Measurements on undoped LaAlO3 (R-3c) find a band gap of 5.6 eV (single crystal, optical measurement). HSE06 hybrid DFT predicts that substitutional rhodium on the aluminum site (Rh_Al) in rhombohedral lanthanum aluminum oxide (R-3c) (substitution level 1/8) has a calculated largest gap near E_F of 4.699 eV and a calculated energy gap between occupied and unoccupied states of 4.699 eV. Experimentally, KTa0.5Nb0.5O3 (alloy) has a band gap of 3.6 eV. HSE06 hybrid DFT predicts that ordered KTa0.5Nb0.5O3 (I4mm) has a calculated largest gap near E_F of 2.967 eV and a calculated energy gap between occupied and unoccupied states of 2.967 eV. rMS-RPBEl gives Lu2Sn2O7 (Fd-3m) a calculated largest gap near E_F of 3.098 eV and a calculated energy gap between occupied and unoccupied states of 3.098 eV. DFT (PBEsol) gives Ni substituting for Rh in LiScRhSb (F-43m) (1 in 8) a calculated largest gap near E_F of 0.833 eV and a calculated energy gap between occupied and unoccupied states of 0.000 eV. r2SCAN+D4 gives a neutral vacancy on the nitrogen sublattice (V_N) (site 3 of 3) in SrLa2P2N6 (P-1) (calculated in a cell of 33 atoms) a calculated largest gap near E_F of 1.668 eV and a calculated energy gap between occupied and unoccupied states of 0.322 eV. PBE0 predicts that ScZnCrO4 (Imma) has a calculated largest gap near E_F of 5.219 eV, a calculated energy gap between occupied and unoccupied states of 5.219 eV and a maximum local spin moment of 2.601 μ_B. HLE17 predicts that a neutral As-on-P antisite in GaAl3PAs3 (Amm2) (64-atom cell) has a calculated largest gap near E_F of 1.712 eV and a calculated energy gap between occupied and unoccupied states of 1.712 eV. In the lab, PtS2 (P-3m1) shows a band gap of 0.95 eV (layer-type structure). r2SCANh predicts that 1T-platinum(IV) sulfide has a calculated largest gap near E_F of 1.193 eV and a calculated energy gap between occupied and unoccupied states of 1.193 eV. r2SCAN meta-GGA gives Hf substituting for Sc (next to 5 Br and 1 Co) in Sc7CoBr12 (R-3) (14.3% Hf) a calculated largest gap near E_F of 1.422 eV and a calculated energy gap between occupied and unoccupied states of 0.535 eV. HSE06+D3 predicts that SeO2 (selenium(IV) oxide) (P2_12_12_1) has a calculated largest gap near E_F of 4.788 eV and a calculated energy gap between occupied and unoccupied states of 4.788 eV. GW (G0W0 from r2SCAN) predicts that substitutional rhenium on the manganese site (Re_Mn) in MnCl2Br2 (P-1) (substitution level 1/6) has a calculated largest gap near E_F of 1.064 eV and a calculated energy gap between occupied and unoccupied states of 1.064 eV. In experiments on Cs2TeI6 (Fm-3m), the optical gap is 1.59 eV (approximate, UV-visible diffuse reflectance). DFT (PBEsol) predicts that vacancy-ordered double perovskite cesium hexaiodotellurate has a calculated largest gap near E_F of 1.145 eV and a calculated energy gap between occupied and unoccupied states of 1.145 eV. GW (G0W0 from PBEsol) gives Si2N2O (Cmc21) a calculated largest gap near E_F of 6.987 eV and a calculated energy gap between occupied and unoccupied states of 6.987 eV. HSE06 hybrid DFT gives Ge substituting for As in CaCuAs (P63/mmc) (1 in 8) a calculated largest gap near E_F of 0.301 eV and a calculated energy gap between occupied and unoccupied states of 0.000 eV. r2SCAN meta-GGA predicts that substitutional bromine on the oxygen site (Br_O) (site 3 of 4) in NbVO5 (Pnma) (substitution level 1/20) (remark: doubtful: the moment doesn't fit the electron count, so bands are partly filled on this k-mesh) has a calculated largest gap near E_F of 2.272 eV and a calculated energy gap between occupied and unoccupied states of 0.000 eV. Experimentally, undoped BaCrO4 (Pnma) has a band gap of 2.63 eV. DSH gives W substituting for Cr in BaCrO4 (Pnma) (1 in 8) a calculated largest gap near E_F of 6.518 eV and a calculated energy gap between occupied and unoccupied states of 6.518 eV. HSE06 hybrid DFT predicts that substitutional zinc on the chromium site (Zn_Cr) in Mg2InCr3S8 (R-3m) (substitution level 1/6) (remark: not the ground state) has a calculated largest gap near E_F of 1.785 eV, a M_tot per cell of 14 μ_B and a maximum local spin moment of 2.998 μ_B. Experimentally, CdSnAs2 (I-42d) has a band gap of 0.26 eV (chalcopyrite). HISS gives chalcopyrite cadmium tin arsenide a calculated largest gap near E_F of 0.631 eV and a calculated energy gap between occupied and unoccupied states of 0.631 eV. AM05 predicts that NaC (sodium carbide) (Immm) has a calculated largest gap near E_F of 3.496 eV and a calculated energy gap between occupied and unoccupied states of 3.496 eV. HSE06 hybrid DFT predicts that Sr4Zn3SF13 (Pm) (dopants on nearby sites) has a calculated largest gap near E_F of 3.296 eV and a calculated energy gap between occupied and unoccupied states of 3.296 eV. Measurements on MgTe (P63mc) find a band gap of 3.49 eV (β, wurtzite, direct). PBEsol+U+SOC predicts that wurtzite magnesium telluride (P6_3mc) has a calculated largest gap near E_F of 2.083 eV and a calculated energy gap between occupied and unoccupied states of 2.083 eV. B3LYP predicts that CdHg2SeTe2 (Cm) (remark: doubtful: the run may have ended in a false, metastable or unconverged electronic or spin state) has a calculated largest gap near E_F of 0.378 eV and a calculated energy gap between occupied and unoccupied states of 0.378 eV. DD-RSH-CAM gives a neutral vacancy on the strontium sublattice (V_Sr) (10-fold site) in Sr2OPo (P4/nmm) (calculated in a cell of 32 atoms) (remark: doubtful) a calculated largest gap near E_F of 1.779 eV. r2SCAN meta-GGA predicts that an atomically thin sheet of Sn3S5Se has a calculated largest gap near E_F of 1.786 eV and a calculated energy gap between occupied and unoccupied states of 1.786 eV.